Computed values

Task: estimate the HSE06 hybrid DFT result for orthorhombic BaZnOS [Cmcm].
Answer: calculated band gap 3.41 eV
Experimentally, it has an optical gap of 3.9 eV (give or take 0.3, at an unstated temperature, by diffuse-reflectance spectroscopy).

Q: What does HSE06 hybrid DFT give for Rb2AgNbSe4 [Fddd]?
A: The calculated band gap is 2.60 eV.

Q: What does HSE06 hybrid DFT give for MgCdZn2Te4 [I-4]?
A: The calculated band gap is 2.25 eV.

Q: What does HSE06 hybrid DFT give for triclinic Fe11O12 [P-1]?
A: The calculated band gap is 1.67 eV.

Q: What does r2SCAN meta-GGA give for cubic ZrCd7 [Fm-3m]?
A: The calculated band gap is 0.00 eV.

Q: What does r2SCAN meta-GGA give for orthorhombic Sr3OTe2 [Pnma]?
A: The calculated band gap is 2.46 eV.

Task: estimate the r2SCAN+rVV10 result for calcite-type MgCO3.
Answer: calculated band gap 5.81 eV

Q: What does HSE06 hybrid DFT give for monoclinic Tl2ThTe3 [C2/m]?
A: The calculated band gap is 1.75 eV.

Task: estimate the HSE06+D3 result for monoclinic KC6O3NH4 [P21/c].
Answer: calculated band gap 3.77 eV

Q: What does HSE06 hybrid DFT give for trigonal Tl2SnF6 [P-3m1]?
A: The calculated band gap is 5.35 eV.

Task: estimate the r2SCAN meta-GGA result for tetragonal BaTe3 [P-421m].
Answer: calculated band gap 1.13 eV

Task: estimate the HSE06 hybrid DFT result for tetragonal Al2CS [I-42d].
Answer: calculated band gap 2.51 eV

Task: estimate the GW (G₀W₀@r2SCAN) result for orthorhombic Ga2GeO5 [Pnnm].
Answer: calculated band gap 5.38 eV

Q: What does HSE06 hybrid DFT give for monoclinic Ti2SnO6 [C2/m]?
A: The calculated band gap is 3.96 eV.

Task: estimate the r2SCAN meta-GGA result for rhombohedral K2SrBe2F8 [R-3m].
Answer: calculated band gap 8.36 eV

Q: What does HSEsol give for monoclinic Pb3GeO5 [P21]?
A: The calculated band gap is 3.26 eV.